Benchmark for C14H14N4O6 (P-1)

Volume. Measurements give 9.12 Å³/atom (100 K, diffraction), 8.87 Å³/atom (100 K, diffraction) and 9.09 Å³/atom (100 K, diffraction). Calculations give 8.728 Å³/atom with PET-MAD-S 1.6+D3(BJ) (machine-learned potential), 8.561 Å³/atom with r2SCAN+rVV10, 8.669 Å³/atom with r2SCAN+D3(BJ), 8.958 Å³/atom with HSE06+D3, 8.997 Å³/atom with HSE06+D3(BJ), 8.809 Å³/atom with PET-OMat-S+D3(BJ) (machine-learned potential), 8.805 Å³/atom with rVV10 and 8.757 Å³/atom with r2SCAN+D3(BJ)-ATM.